Computed values

With r2SCAN meta-GGA, we obtain for BaSrTa2O6 in Fm-3m a volume of 13 Å3/atom. Calculations on the (103) face of MgCdZn2Te4 (magnesium cadmium zinc telluride) in I-42m with r2SCAN meta-GGA yield a surface energy σ of 0.4 J m⁻². With r2SCAN meta-GGA, we obtain for a Cu7N16P8Sr(114) slab in I-4 a surface energy σ of 0.5 J m⁻². Calculations on Ag8B8O31TeZn16 in Cm with r²SCANh yield a net spin moment of 0.0 μ_B/atom. With r²SCAN+rVV10, we obtain for Sr2FeTaO6 (strontium iron tantalum oxide) in C2/m a volume of 12 Å3/atom. In experiments on Sr2FeTaO6 (P21/c), the volume is 12.57 Å³/atom (diffraction). With r2SCAN meta-GGA, we obtain for an As7Ca8F8GeMg8O32(100) slab in C2 an E_vac − E_VBM of 6.5 eV. With r2SCAN meta-GGA, we obtain for an intermetallic Mg2IrAl3(10-10) slab in P6_3/mmc a surface energy σ of 1.0 J m⁻². With r²SCAN+rVV10, we obtain for KSnO2 (potassium tin oxide) in P-1 a calculated density of 4.64 g/cc, an energy relative to the most stable decomposition products of 28 meV atom⁻¹ and a cohesive energy (E_coh) of 4.29 eV per atom. With r2SCAN meta-GGA, we obtain for CaMg2Si2 (calcium magnesium silicide) in P4/mmm (elements: metals) a formation energy of the most stable exchange antisite pair of 1.91 eV. With r²SCAN+rVV10, we obtain for an α-As4S4(011) slab a surface energy σ of 0.2 J m⁻². With r²SCAN+rVV10, we obtain for K2HgO2 (potassium mercury oxide) in I4/mmm a formation energy of -1.2 eV per atom. With evGW0 from r²SCAN, we obtain for Sr2Ta2O7 (strontium tantalum oxide) in Cmcm a lowest direct quasiparticle bandgap at the evGW₀ level of 5.40 eV. In experiments on Sr2Ta2O7 (Cmcm), the band gap is 4.6 eV (powder). With DFT-LDA, we obtain for NbPdSi (niobium palladium silicide) in Pnma a modulus of rigidity (G) of 94 GPa and a Young's modulus E of 247 GPa. With DFT (PBEsol), we obtain for the H interstitial (H_i) in ordered Zr0.75Ti0.25N in R-3m a H binding energy (one added atom) of -1.42 eV, a relaxation volume Ω_rel of an interstitial hydrogen atom of 2.8 Å³ and a M_tot(host cell + one H atom) − M_tot(host cell) of 0.00 μB. With r2SCAN meta-GGA, we obtain for defect chalcopyrite Ga2MnSe4 a maximum magnetic moment on an individual atom of 4.30 μB, a spontaneous magnetization of 0.00 T and an energy advantage of parallel spin alignment over the best alternative arrangement of -8 meV per magnetic atom. Measurements on it find an ordered moment of 4.8 μB (for Mn, neutron powder diffraction at 4.2 and 3 K). Calculations on FeN in F-43m with r2SCAN meta-GGA yield a volume of 11 Å3/atom. As measured, it has a volume of 9.99 Å³/atom (diffraction). With DFT (PBEsol), we obtain for Heusler GaNbNi2 in Fm-3m a volume of 13 Å3/atom. Calculations on an intermetallic W3Re(221) slab in Pm-3n with r2SCAN meta-GGA yield a surface energy σ of 3.8 J m⁻². With r2SCAN meta-GGA, we obtain for Cr3IrN in Pm-3m a maximum magnetic moment on an individual atom of 2.15 μB, a spontaneous magnetization of 0.34 T, a magnitude of the spin polarization at the Fermi level of 8 % and an energy advantage of parallel spin alignment over the best alternative arrangement of -287 meV per magnetic atom. Calculations on the (0001) face of Pt2S3 (platinum sulfide) in R-3m with RPBE (remark: on (0001), nearest to S) yield a RPBE energy of CO2 fragments coadsorbed on neighboring sites of 2.32 eV. Calculations on Ca7Ru16VO48 in P-31m with r2SCAN meta-GGA yield a modulus of rigidity (G) of 51 GPa and a Young's modulus E of 133 GPa. Calculations on the (100) face of Ti4Co4Ge7 (titanium cobalt germanide) in I4/mmm (non-spin-polarized) with r2SCAN meta-GGA yield a surface energy σ of 1.7 J m⁻². Calculations on TaRu in P4/mmm (compare: elements) with DFT-LDA yield a LDA equilibrium volume of 15.17 Å3/atom and a formation energy in the local density approximation of -0.279 eV per atom. In experiments on it, the volume is 15.79 Å³/atom (diffraction). With r2SCAN meta-GGA, we obtain for Mn3GaC (manganese gallium carbide) in Pm-3m a volume of 13 Å3/atom. Experiment gives it a volume of 11.83 Å³/atom (diffraction). With HSE06 hybrid DFT, we obtain for KCuZrTe3 in Cmcm a computed minimum vertical gap between the valence and conduction bands of 0.18 eV and a computed band-gap energy (incl. SOC) of 0.00 eV. Calculations on YIn17Al6O36 (yttrium indium aluminum oxide) in P1 with r2SCAN meta-GGA yield a volume of 12 Å3/atom. Calculations on Zr4Pd18Cd2C in I4mm (no spin) with r2SCAN meta-GGA yield a volume of 16 Å3/atom. Calculations on BiCuOS in P4/nmm with the study of doping limits (r²SCAN, against HSE06's band edges) yield an n-type doping limit (E_CBM − EF) of 0.60 eV. With r2SCAN meta-GGA, we obtain for LaNi4As2 (lanthanum nickel arsenide) in P4_2/mnm a modulus of rigidity (G) of 61 GPa and a Young's modulus E of 161 GPa. Calculations on BaSr2Sn3O9 in C2 with HSE06 hybrid DFT yield a formation energy of -2.3 eV per atom. With r²SCAN+rVV10, we obtain for F4LiSb in P2_13 a net spin moment of 0.0 μ_B/atom. Calculations on luzonite Ga0.75Al0.25As with HSE06 hybrid DFT yield a computed bandgap energy of 1.6 eV. In the lab, Ga0.75Al0.25As (alloy, F-43m) shows a band gap of 1.81 eV (film, 300 K, direct, reflectivity).